DFT results

Task: estimate the HSE result for zinc-blende GaP (F-43m).
Answer: computed VBM–CBM gap 2.35 eV
In experiments on it, the band gap is 2.26 eV (300 K).